* BaAlGeH in P3m1, +1.6% uniaxial strain along [0001]: GW (G0W0 from PBE) (remark: doubtful: the step to a band edge, which was taken from another method's bands, may not hold here) calculated bandgap 1.18 eV
* c-elemental silicon: GW (G0W0 from PBE) calculated bandgap 1.07 eV [experimental value: band gap 1.17 eV (indirect)]
* dimagnesium silicide in Fm3̄m, cubic, (110) in-plane biaxial strain of +1%: GGA-PBE (remark: doubtful: the gap is so narrow that the bands may be crossed or inverted) calculated bandgap 0.10 eV [experimental value: unstrained Mg2Si (anti-fluorite, Fm-3m): band gap 0.78 eV]
* CdPb in P4/mmm, tetragonal: GGA-PBEsol calculated bandgap 0.00 eV
* carobbiite (potassium fluoride), (001) in-plane biaxial strain of +1.5%: PW91 calculated bandgap 5.92 eV [experimental value: unstrained KF (Fm-3m): band gap 10.9 eV]
* In₄P₃As in P4̄m2, tetragonal: GW (G0W0 from PBEsol) calculated bandgap 0.80 eV
* MgO in Fm-3m: HSE calculated bandgap 6.48 eV [experimental value: band gap 7.8 eV]
* rock-salt SrO in Fm-3m, at 12 GPa: GW (G0W0 from PBE) calculated bandgap 4.86 eV [experimental value: SrO (Fm-3m) at ambient pressure: band gap 5.8 eV]